When rhombohedral NaSr3RuO6 [R-3c] is calculated with r2SCAN, the bulk modulus is 104 GPa.
We ran r2SCAN on cubic Laves phase HfCr2 and found that its bulk modulus is 63 GPa.
When monoclinic MnFeB2 [P2_1/m] is calculated with r2SCAN, the bulk modulus is 235 GPa.
When tetragonal MgZn2P2 [P-4m2] is calculated with r2SCAN, the bulk modulus is 69 GPa.
We ran r2SCAN on orthorhombic Nb4V2Si5 [Ibam] and found that its bulk modulus is 204 GPa.
When rhombohedral Si2BP [R3m] is calculated with r2SCAN, the bulk modulus is 112 GPa.
When hexagonal SrIn2Bi2 [P6_3/mmc] (spin polarisation off) is calculated with r2SCAN+rVV10, the bulk modulus is 37 GPa.
When tetragonal HfTa2B2 [P4/mbm] is calculated with r2SCAN, the bulk modulus is 229 GPa.
We ran r2SCAN on monoclinic TlSrF5 [C2/c] and found that its bulk modulus is 86 GPa.
When Cd5TeSe4 [P3m1] is calculated with r2SCAN, the bulk modulus is 48 GPa.
When Sb3O4F [P21/c] is calculated with r2SCAN, the bulk modulus is 24 GPa.
When monoclinic MgCd2Te3 [Cc] is calculated with r2SCAN, the bulk modulus is 39 GPa.
When tetragonal niobium arsenide [I4_1md] is calculated with r2SCAN, the bulk modulus is 172 GPa. As measured, it has a bulk modulus of 180 GPa (tetragonal, high-pressure XRD).
We ran r2SCAN+U on tetragonal Cs2MnF5 [P4/mmm] and found that its bulk modulus is 23 GPa.
When hexagonal Pt2Te [P6_3/mmc] is calculated with r2SCAN, the bulk modulus is 162 GPa.
When orthorhombic KCaAsO4 [Cmcm] is calculated with r2SCAN, the bulk modulus is 72 GPa.
When rhombohedral Sr2CuSi [R3m] is calculated with r2SCAN, the bulk modulus is 24 GPa.
We ran r2SCAN on orthorhombic Zr3Fe4Ge4 [Immm] and found that its bulk modulus is 140 GPa.
When tetragonal In2SnTe [I-42d] is calculated with r2SCAN+rVV10, the bulk modulus is 39 GPa.
We ran r2SCAN on monoclinic Mg5CdO6 [C2/m] and found that its bulk modulus is 161 GPa.
When cubic FeCo10B3 [Fm-3m] is calculated with r2SCAN, the bulk modulus is 224 GPa.
We ran r2SCAN on FeCo4In5 [P4/mmm] and found that its bulk modulus is 102 GPa.
When tetragonal Zn2PBr [I-42d] is calculated with r2SCAN, the bulk modulus is 47 GPa.
We ran r2SCAN on orthorhombic Ti2VC3 [Immm] and found that its bulk modulus is 282 GPa.
When LiNiPO4 [Pnma] is calculated with r2SCAN+U, the bulk modulus is 111 GPa. In the lab, it shows a bulk modulus of 94 GPa (powder, synchrotron XRD in a diamond anvil cell to 39.7 GPa).
When hexagonal AuScO2 [P6_3/mmc] is calculated with r2SCAN, the bulk modulus is 150 GPa.
We ran r2SCAN on hexagonal Ni2MnTe3 [P6_3/mmc] and found that its bulk modulus is 62 GPa.
We ran r2SCAN on cubic Nb6PdPt [Pm-3] and found that its bulk modulus is 206 GPa.
When monoclinic Sc2Ti3Si4 [P2_1/c] is calculated with r2SCAN, the bulk modulus is 129 GPa.
When orthorhombic UMoO5 [Pcca] is calculated with r2SCAN+U, the bulk modulus is 164 GPa.
We ran r2SCAN on Heusler Co2TiGe and found that its bulk modulus is 199 GPa.
When tetragonal BaCdSbF [P4/nmm] is calculated with r2SCAN+rVV10, the bulk modulus is 46 GPa.